r2SCAN gives substitutional silicon on the carbon site (next to 3 Hf and 3 Zr) in ordered Hf1.5Zr0.5CN (No. 160) (1 out of 8) a cell parameter a of 3.286 Å, a lattice constant c of 32.24 Å, an average distance from the dopant site to its 6 nearest neighbors of 2.444 Å and a change in cell volume per atom of 3.081 %.
PET-MAD-S 1.6 (machine-learned potential) gives LaY3O6 (No. 8) a B_0 of 113 GPa.
HSE06 gives the (010) surface of CdZn3Se2Te2 (Cm) (8.4 Å film) a surface energy of 0.23 J m⁻².
rVV10 predicts that a neutral Hf-on-Al antisite in HfFePtAl (F-43m) (32-atom cell) has a density of states within about 0.4 eV of the Fermi energy of 0.481 states/eV per atom, a near-E_F spin polarization of 40.64 %, a net magnetic moment of the simulation cell (spin only) of 8.938 μB and a maximum local spin moment of 1.285 μB.
BEEF-vdW gives a (010)-oriented surface of MgZr3Pt2PdAl2 (No. 38) (18.6 Å thick) a surface energy of 2.00 J m⁻².
TASK gives a sheet of LaFI2 (P63/mmc) (4 layers) an electron affinity χ of 3.19 eV.
DD-r2SCANH predicts that substitutional chlorine on the silver site in silver(I) tricyanomethanide (No. 46) (1 out of 4) has a theoretical max. energy gap near E_F of 4.923 eV and a theoretical E_LUMO − E_HOMO of 4.923 eV.
r2SCAN predicts that a (101)-oriented surface of BaYCo4P4 (No. 123) (14.1 Å thick) has a work function of 4.36 eV.
r2SCAN gives a (010)-oriented surface of Y5TiN6 (No. 12) (10.1 Å thick) a mean NN distance of 2.188 Å, a slab thickness between the outermost nuclei of 8.401 Å and a shortest interatomic distance of 1.903 Å.
PET-OMAD-S (machine-learned potential) predicts that zinc silicon diphosphide (No. 43) has an average volume per atom of 18.7 Å^3/atom.
r2SCAN+SOC predicts that LaPd4Ag2 (No. 139) has a density of states within about 0.4 eV of the Fermi energy of 0.373 states/eV per atom.
r2SCAN+rVV10 gives CoSi31 (No. 1) (two solute atoms far from each other) (remark: doubtful: it includes the strain energy of another functional's geometry) a pair association energy (negative favors association) of 0.259 eV.
HSE06@PBE predicts that substitutional lead on the lithium site (6-fold site) in Li4NCl (No. 12) (at a (10-10) biaxial strain of -1.5% (ordered structure's axes), site fraction 1/16) (remark: doubtful) has a theoretical max. energy gap near E_F of 0.843 eV.
HSE06 gives a (001)-oriented surface of zinc diarsenide (No. 96) (19.3 Å thick) a theoretical bandgap energy of 1.77 eV. Experiment gives bulk ZnAs2 (P21/c) a band gap of 1.05 eV (a direct gap, at an unstated temperature, from exciton absorption spectra).
LDA gives Hf2FeCu (P4/mmm) a density of states within about 0.2 eV of the Fermi energy of 0.874 states/eV per atom, an average Fermi velocity of 2.972 10⁵ m/s and a maximum local spin moment of 0.136 μB.
r2SCAN+D3(BJ) gives a neutral hafnium-on-zirconium antisite defect in ordered Hf0.25Zr0.75Se2 (No. 166) (cell size N_atoms = 24) a theoretical max. energy gap near E_F of 0.596 eV and a theoretical E_LUMO − E_HOMO of 0.596 eV.
PET-OMAD-S (machine-learned potential) gives a neutral missing magnesium atom in Mg2ScPd3 (No. 123) (48-atom supercell, referenced to the pure elements) a defect formation energy of 2.17 eV.
LDA predicts that IrCoGe2 (P4/mmm) has a density of states within about 0.2 eV of the Fermi energy of 0.837 states/eV per atom, an average Fermi velocity of 3.795 10⁵ m/s, a near-E_F spin polarization of -7.77 % and a maximum local spin moment of 0.169 μB.
vdW-DF gives a (11-20)-oriented surface of CaScCu2Ga2 (No. 164) (8.6 Å thick) a density of states within about 0.2 eV of the Fermi energy of 0.763 states/eV per atom.
SevenNet-0 (machine-learned potential) gives TiMo2Al2 (No. 127) (remark: doubtful: it relaxed to a cell whose proportions differ from the given one's by over 8%) an average volume per atom of 16.1 Å^3/atom.
PBEsol gives a (110)-oriented surface of Mg3Gd2Ni2 (No. 65) (11.4 Å thick) a mean NN distance of 2.701 Å, a slab thickness between the outermost nuclei of 10.78 Å and a shortest interatomic distance of 2.390 Å.
SevenNet-0 (machine-learned potential) gives a (100)-oriented surface of SrIrCoSi2 (No. 119) (6.0 Å thick) a surface energy of 1.12 J m⁻².
PBEsol predicts that Rh2NiInC (No. 123) has a density of states within about 0.4 eV of the Fermi energy of 0.585 states/eV per atom.
HSE06+D3 gives ordered Sn0.5Si0.25Ge0.25SSe (No. 1) (remark: doubtful) a direction-averaged hole mass m_h (harmonic mean) of 0.538 mₑ.
PBEsol predicts that a (100)-oriented surface of thallium gallium selenide (No. 140) (8.0 Å thick) has a surface energy of 0.19 J m⁻².
MACE-MPA-0 (machine-learned potential) predicts that ordered Al0.25In0.75As0.25Sb0.75 (No. 8) has a v_L (polycrystal) of 3.708 km/s, a transverse wave speed c_T in a polycrystalline solid of 1.933 km/s and a Debye temperature from elastic constants of 201.3 K.
PBEsol predicts that substitutional tantalum on the zirconium site in Zr3Zn3N (No. 227) (1 out of 12) has a ΔE_sub of 0.80 eV.
PBEsol predicts that a neutral missing lanthanum atom in LaCuCdAs2 (No. 156) (45-atom supercell, referenced to the pure elements) (remark: doubtful) has a defect formation energy of 5.08 eV.
PBEsol predicts that the (001) surface of TaIrSi (Pnma) (14.5 Å film) has a work function of 4.57 eV.
PBEsol gives a neutral missing fluorine atom (12-fold site) in Na2UF6 (No. 147) (36-atom supercell, referenced to the pure elements) a defect formation energy of 5.13 eV.
LDA gives Cr2Pd3Pt3 (No. 69) a density of states within about 0.4 eV of the Fermi energy of 1.096 states/eV per atom, a near-E_F spin polarization of 59.31 %, a shear modulus (VRH average) of 112.0 GPa, a Hill-averaged Young's modulus of 293.3 GPa, a maximum local spin moment of 2.523 μB and an energy of mixing ΔE_mix (reference states: CrPt3 and CrPd3, both in space group Pm-3m) of -18.94 meV/atom.
HSE06 gives BaThSb2 (No. 166) a theoretical bandgap energy of 0.30 eV.